PET-OMat-S (machine-learned potential) gives rhombohedral Ge3SiC (R3m) (remark: without LO-TO splitting) a top zone-centre optical mode of 628 cm^-1.

PET-OMat-S (machine-learned potential) predicts that FeIr2Ni (P-6m2) (remark: without LO-TO splitting) has a top zone-centre optical mode of 309 cm^-1.

PET-OMAD-S (machine-learned potential) predicts that cubic CsCl (Pm-3m) (remark: without LO-TO splitting) has a top zone-centre optical mode of 91 cm^-1. When CsCl (Pm-3m) is measured, the highest zone-centre phonon is 101 cm⁻¹ (film, far-infrared transmission).

PBE predicts that orthorhombic VNb (Cmmm) (+2.4% biaxial (010) strain at constant perpendicular cell length) (remark: without LO-TO splitting) has a top zone-centre optical mode of 209 cm^-1.

LDA gives hexagonal SnGe (P63mc) (ε = +1.6% along [11-20], all other strain components zero) (remark: without LO-TO splitting) a top zone-centre optical mode of 235 cm^-1.

PBEsol predicts that WZ AlAs (remark: without LO-TO splitting) has a top zone-centre optical mode of 357 cm^-1. When AlAs (zinc blende, F-43m) is measured, the highest zone-centre phonon is 363 cm⁻¹ (Raman).

LDA predicts that 1T-PtTe2 (remark: without LO-TO splitting) has a top zone-centre optical mode of 173 cm^-1.

PBEsol gives orthorhombic Mg3SeTe2 (Imm2) (biaxial ε∥ = +0.75%, (010) plane) (remark: without LO-TO splitting) a top zone-centre optical mode of 278 cm^-1.

r²SCAN predicts that rhombohedral MgCa3LiB3N6 (R-3m) (biaxial ε∥ = +2.4%, (0001) plane) (remark: without LO-TO splitting) has a top zone-centre optical mode of 1762 cm^-1.

PBEsol gives Co2NBr (P-4m2) (remark: without LO-TO splitting) a top zone-centre optical mode of 699 cm^-1.

PBEsol gives hcp Y (P63/mmc) (-0.75% uniaxial strain along [11-20]) (remark: without LO-TO splitting) a top zone-centre optical mode of 152 cm^-1.

r²SCAN gives tetragonal Cu2BaS2 (I4/mmm) (+2% strain applied along the [100] axis) (remark: without LO-TO splitting) a top zone-centre optical mode of 293 cm^-1.

PBE gives hexagonal La2O3 (+1% biaxial (0001) strain at constant perpendicular cell length) (remark: without LO-TO splitting) a top zone-centre optical mode of 420 cm^-1. As measured, unstrained La2O3 (P-3m1) has a highest zone-centre phonon of 408 cm⁻¹ (single crystal, Raman spectroscopy).

r²SCAN gives trigonal Al3NPAs (P3m1) (+2% biaxial (0001) strain at constant perpendicular cell length) (remark: without LO-TO splitting) a top zone-centre optical mode of 682 cm^-1.

PET-OMat-S (machine-learned potential) predicts that monoclinic Ni4EuBaP4 (C2/m) (remark: without LO-TO splitting) has a top zone-centre optical mode of 340 cm^-1.

PBEsol gives a 2D sheet of GaBCO (remark: without LO-TO splitting) a top zone-centre optical mode of 1001 cm^-1.